Calculated properties

CuFeS2 [I-42d]
functional: r2SCAN+rVV10
hole effective mass in the heaviest direction: 2.45 m_0
splitting between the top two valence bands at the VBM: 0.07 eV
smallest vertical gap to the next band up among states near the conduction band edge: 0.14 eV
smallest energy separation to the next band among states near the valence band maximum: 0.00 eV

AuH2Li3O2 [Pmmn, no. 59]
functional: r2SCAN+D4
remark: or more
hole effective mass in the heaviest direction: 50 m_0

HNSi2Sr6 [P4/m, no. 83]
functional: r2SCAN
hole effective mass in the heaviest direction: 1.45 m_0
splitting between the top two valence bands at the VBM: 0.00 eV
smallest vertical gap to the next band up among states near the conduction band edge: 0.00 eV
smallest energy separation to the next band among states near the valence band maximum: 0.00 eV
max(⟨me*⟩, ⟨mh*⟩): 0.54 m_0

BaPb3S4 [I4/mmm, no. 139]
functional: r2SCAN+rVV10
hole effective mass in the heaviest direction: 0.21 m_0
splitting between the top two valence bands at the VBM: 0.35 eV
smallest vertical gap to the next band up among states near the conduction band edge: 0.12 eV
smallest energy separation to the next band among states near the valence band maximum: 0.21 eV
max(⟨me*⟩, ⟨mh*⟩): 0.21 m_0

ordered Hf0.5Ti0.5Se0.5S2.5 [Pm, no. 6]
functional: r2SCAN+rVV10
remark: or more
hole effective mass in the heaviest direction: 50 m_0

La2CBr2 [R-3m]
functional: a calculation of effective masses (r2SCAN on HSE06+D3's structure, without spin-orbit coupling)
hole effective mass in the heaviest direction: 18.58 m_0
splitting between the top two valence bands at the VBM: 0.28 eV
smallest vertical gap to the next band up among states near the conduction band edge: 2.05 eV
smallest energy separation to the next band among states near the valence band maximum: 0.17 eV

OSSn2 [P4/nmm, no. 129]
functional: r2SCAN
hole effective mass in the heaviest direction: 2.39 m_0
splitting between the top two valence bands at the VBM: 1.29 eV
smallest vertical gap to the next band up among states near the conduction band edge: 1.17 eV
smallest energy separation to the next band among states near the valence band maximum: 0.41 eV
r²SCAN mean in-plane hole mass: 0.79 m_0

TaNbSe2Cl2 [Pmn21]
functional: r2SCAN
hole effective mass in the heaviest direction: 2.67 m_0
splitting between the top two valence bands at the VBM: 0.84 eV
smallest energy separation to the next band among states near the valence band maximum: 0.26 eV
r²SCAN mean in-plane hole mass: 0.50 m_0

rhombohedral potassium metaniobate [R3m, no. 160]
functional: r2SCAN
hole effective mass in the heaviest direction: 2.03 m_0
splitting between the top two valence bands at the VBM: 0.02 eV
smallest vertical gap to the next band up among states near the conduction band edge: 0.00 eV
smallest energy separation to the next band among states near the valence band maximum: 0.02 eV
splitting between the spin-up and spin-down conduction band minima: 0.00 eV
splitting between the spin-up and spin-down valence band maxima: 0.00 eV

TlCrSn2Se6 [P-31m]
functional: r2SCAN+rVV10
hole effective mass in the heaviest direction: 1.69 m_0
valence-band DOS effective mass: 1.57 m_0
splitting between the top two valence bands at the VBM: 0.31 eV
smallest energy separation to the next band among states near the valence band maximum: 0.18 eV

CuGeP3Si [Cc, no. 9]
functional: r2SCAN+rVV10
hole effective mass in the heaviest direction: 1.34 m_0
splitting between the top two valence bands at the VBM: 0.31 eV
smallest vertical gap to the next band up among states near the conduction band edge: 0.42 eV
smallest energy separation to the next band among states near the valence band maximum: 0.23 eV
max(⟨me*⟩, ⟨mh*⟩): 0.34 m_0
electron–hole directional contrast: 9.7

HfI6Li2 [R-3, no. 148]
functional: r2SCAN+rVV10
hole effective mass in the heaviest direction: 2.27 m_0
splitting between the top two valence bands at the VBM: 0.06 eV
smallest vertical gap to the next band up among states near the conduction band edge: 0.08 eV
smallest energy separation to the next band among states near the valence band maximum: 0.00 eV
splitting between the spin-up and spin-down conduction band minima: 0.00 eV
splitting between the spin-up and spin-down valence band maxima: 0.00 eV

CuLaS2 [P21/c, no. 14]
functional: r2SCAN
hole effective mass in the heaviest direction: 2.09 m_0
splitting between the top two valence bands at the VBM: 0.18 eV
smallest vertical gap to the next band up among states near the conduction band edge: 0.56 eV
smallest energy separation to the next band among states near the valence band maximum: 0.09 eV
Nv*K* (holes): 1.5

mercury(II) metavanadate [C2/m, no. 12]
functional: r2SCAN
hole effective mass in the heaviest direction: 7.32 m_0
splitting between the top two valence bands at the VBM: 0.64 eV
smallest vertical gap to the next band up among states near the conduction band edge: 0.02 eV
smallest energy separation to the next band among states near the valence band maximum: 0.36 eV
splitting between the spin-up and spin-down conduction band minima: 0.00 eV
splitting between the spin-up and spin-down valence band maxima: 0.00 eV

Ge4As3P5 [Cm]
functional: r2SCAN+rVV10
hole effective mass in the heaviest direction: 1.52 m_0
splitting between the top two valence bands at the VBM: 0.19 eV
smallest vertical gap to the next band up among states near the conduction band edge: 0.23 eV
smallest energy separation to the next band among states near the valence band maximum: 0.04 eV
electron DOS effective mass m*_DOS (limited): 1.77 m_0

tetragonal TlInSe2 [I4/mcm]
functional: r2SCAN+rVV10
hole effective mass in the heaviest direction: 1.64 m_0
splitting between the top two valence bands at the VBM: 0.98 eV
max(⟨me*⟩, ⟨mh*⟩): 0.48 m_0
electron–hole directional contrast: 5.1

AgBaCuGeSe4 [I-4, no. 82]
functional: r2SCAN
hole effective mass in the heaviest direction: 1.52 m_0
splitting between the top two valence bands at the VBM: 1.02 eV
smallest vertical gap to the next band up among states near the conduction band edge: 2.09 eV
smallest energy separation to the next band among states near the valence band maximum: 0.87 eV
max(⟨me*⟩, ⟨mh*⟩): 1.10 m_0

I2NbSe2 [C2/m, no. 12]
functional: r2SCAN
hole effective mass in the heaviest direction: 6.53 m_0
splitting between the top two valence bands at the VBM: 0.78 eV
smallest vertical gap to the next band up among states near the conduction band edge: 0.51 eV
smallest energy separation to the next band among states near the valence band maximum: 0.59 eV
r²SCAN mean in-plane hole mass: 1.81 m_0

As2CaMg2 [P-3m1, no. 164]
functional: r2SCAN
hole effective mass in the heaviest direction: 1.04 m_0
splitting between the top two valence bands at the VBM: 0.14 eV
smallest vertical gap to the next band up among states near the conduction band edge: 1.09 eV
smallest energy separation to the next band among states near the valence band maximum: 0.06 eV
splitting between the spin-up and spin-down conduction band minima: 0.00 eV
splitting between the spin-up and spin-down valence band maxima: 0.00 eV

SnGeO3 [C2/m]
functional: r2SCAN
hole effective mass in the heaviest direction: 2.48 m_0
splitting between the top two valence bands at the VBM: 1.97 eV
smallest vertical gap to the next band up among states near the conduction band edge: 0.83 eV
smallest energy separation to the next band among states near the valence band maximum: 1.77 eV

niobium trisulphide-I
functional: r2SCAN+rVV10
hole effective mass in the heaviest direction: 10.52 m_0
splitting between the top two valence bands at the VBM: 0.61 eV
smallest vertical gap to the next band up among states near the conduction band edge: 0.03 eV
minimum vertical separation between the two highest valence bands near the VBM: 0.04 eV

CdHg2I2Se2 [P-4m2, no. 115]
functional: r2SCAN+rVV10
hole effective mass in the heaviest direction: 1.09 m_0
splitting between the top two valence bands at the VBM: 0.00 eV
smallest vertical gap to the next band up among states near the conduction band edge: 1.76 eV
smallest energy separation to the next band among states near the valence band maximum: 0.00 eV
splitting between the spin-up and spin-down conduction band minima: 0.00 eV
splitting between the spin-up and spin-down valence band maxima: 0.00 eV

In2MgO5Sr [Cmcm, no. 63]
functional: r2SCAN
hole effective mass in the heaviest direction: 16.18 m_0
splitting between the top two valence bands at the VBM: 0.02 eV
smallest vertical gap to the next band up among states near the conduction band edge: 1.16 eV
smallest energy separation to the next band among states near the valence band maximum: 0.00 eV
splitting between the spin-up and spin-down conduction band minima: 0.00 eV
splitting between the spin-up and spin-down valence band maxima: 0.00 eV

Tl5S2I [I4/mcm]
functional: r2SCAN
hole effective mass in the heaviest direction: 0.49 m_0
valence-band DOS effective mass: 0.96 m_0
splitting between the top two valence bands at the VBM: 0.78 eV
smallest energy separation to the next band among states near the valence band maximum: 0.02 eV
max(⟨me*⟩, ⟨mh*⟩): 0.47 m_0

ZnHfN2 [P3m1]
functional: r2SCAN
hole effective mass in the heaviest direction: 1.61 m_0
splitting between the top two valence bands at the VBM: 0.00 eV
smallest vertical gap to the next band up among states near the conduction band edge: 1.73 eV
smallest energy separation to the next band among states near the valence band maximum: 0.00 eV

silicon monoarsenide [P63/mmc, no. 194]
functional: r2SCAN+rVV10
hole effective mass in the heaviest direction: 1.061 m_0
splitting between the top two valence bands at the VBM: 1.00 eV
max(⟨me*⟩, ⟨mh*⟩): 0.36 m_0
electron–hole directional contrast: 12.7

strontium dioxide [I4/mmm, no. 139]
functional: r2SCAN
hole effective mass in the heaviest direction: 5.142 m_0
splitting between the top two valence bands at the VBM: 0.00 eV

Tl4SiO4 [P42/n]
functional: r2SCAN
hole effective mass in the heaviest direction: 2.04 m_0
splitting between the top two valence bands at the VBM: 0.00 eV
smallest vertical gap to the next band up among states near the conduction band edge: 0.12 eV
smallest energy separation to the next band among states near the valence band maximum: 0.00 eV
splitting between the spin-up and spin-down conduction band minima: 0.00 eV
splitting between the spin-up and spin-down valence band maxima: 0.00 eV

β-bismuth(I) iodide [C2/m, no. 12]
functional: r2SCAN+rVV10
hole effective mass in the heaviest direction: 0.72 m_0
splitting between the top two valence bands at the VBM: 0.47 eV
smallest vertical gap to the next band up among states near the conduction band edge: 0.21 eV
smallest energy separation to the next band among states near the valence band maximum: 0.36 eV

HNa2SbSr [P42/mmc, no. 131]
functional: r2SCAN+rVV10
hole effective mass in the heaviest direction: 0.47 m_0
splitting between the top two valence bands at the VBM: 0.65 eV
smallest vertical gap to the next band up among states near the conduction band edge: 0.73 eV
smallest energy separation to the next band among states near the valence band maximum: 0.31 eV
splitting between the spin-up and spin-down conduction band minima: 0.00 eV
splitting between the spin-up and spin-down valence band maxima: 0.00 eV

beta-gallium monotelluride
functional: r2SCAN+rVV10
hole effective mass in the heaviest direction: 0.95 m_0
splitting between the top two valence bands at the VBM: 1.01 eV
smallest vertical gap to the next band up among states near the conduction band edge: 0.60 eV
smallest energy separation to the next band among states near the valence band maximum: 0.91 eV
max(⟨me*⟩, ⟨mh*⟩): 0.30 m_0
measured: GaTe (C2/m): hole mass = 0.6 m_e (single crystal, density-of-states mass from a fit to Hall data)

Li3Se4V [P-43m, no. 215]
functional: r2SCAN
hole effective mass in the heaviest direction: 1.639 m_0
splitting between the top two valence bands at the VBM: 0.57 eV
n-type Fermi surface complexity factor Nv*K*: 1.7